{"compound": "alpha-SnS", "space_group": "Pnma", "method": "rev-vdW-DF2", "volume [Å³ per atom]": 24.8, "experimental value": "volume 24.19 Å³/atom (diffraction)"}
{"compound": "Pb7Sn", "space_group": "P3m1", "method": "DFT (PBE)", "volume [Å³ per atom]": 43.1}
{"compound": "YLuTa2O8", "space_group": "C2", "system": "+2.4% (001) biaxial strain", "method": "DFT (PBE)", "volume [Å³ per atom]": 12.7}
{"compound": "CoNi3Si8", "space_group": "C2/m", "method": "DFT (PBE)", "volume [Å³ per atom]": 13.3}
{"compound": "tetragonal La2CoO4", "space_group": "I4/mmm", "method": "DFT (PBEsol)", "volume [Å³ per atom]": 13.9, "experimental value": "La2CoO4 (Cmce): volume 13.50 Å³/atom (diffraction)"}
{"compound": "Ca6N2PAs", "space_group": "P4/mmm", "method": "PET-OMat-S (machine-learned potential)", "volume [Å³ per atom]": 21.4}
{"compound": "Cu2Se", "space_group": "Cmcm", "method": "SevenNet-l3i5 (machine-learned potential)", "volume [Å³ per atom]": 18.5, "experimental value": "Cu2Se (F-43m): volume 16.60 Å³/atom (diffraction)"}
{"compound": "CoNiAl", "space_group": "F-43m", "method": "LAK", "remark": "doubtful", "volume [Å³ per atom]": 14.3}
{"compound": "Au3Cl2Br", "space_group": "I4/mmm", "method": "DFT (PBEsol)", "volume [Å³ per atom]": 21.3}
{"compound": "Zr4Co7Ge6", "space_group": "Im-3m", "system": "+2.4% (111) biaxial strain", "method": "DFT (PBE)", "volume [Å³ per atom]": 14.9}
{"compound": "Cd2HgS3", "space_group": "I-4m2", "system": "-1% (001) biaxial strain", "method": "DFT (PBEsol)", "volume [Å³ per atom]": 24.9}
{"compound": "Ba2MgIrO6", "space_group": "Fm-3m", "system": "at 20 GPa", "method": "PET-OMat-S (machine-learned potential)", "remark": "not the ground state", "volume [Å³ per atom]": 12.0}
{"compound": "AlB2N3", "space_group": "Cm", "system": "+1.2% biaxial strain in the (001) plane", "method": "rev-vdW-DF2", "volume [Å³ per atom]": 9.1}
{"compound": "rock-salt ZrC", "space_group": "Fm-3m", "system": "+3% uniaxial strain along [001]", "method": "DFT-LDA", "volume [Å³ per atom]": 12.7, "experimental value": "unstrained ZrC (Fm-3m): volume 12.98 Å³/atom (298 K, diffraction)"}
{"compound": "In4SiO8", "space_group": "C2/m", "system": "at a pressure of 1.5 GPa", "method": "MACE-MPA-0 (machine-learned potential)", "volume [Å³ per atom]": 13.4}
{"compound": "ε-Ti2N", "space_group": "P42/mnm", "system": "+1% (001) biaxial strain", "method": "DFT (PBE)", "volume [Å³ per atom]": 12.6, "experimental value": "unstrained Ti2N (P42/mnm): volume 12.37 Å³/atom (diffraction)"}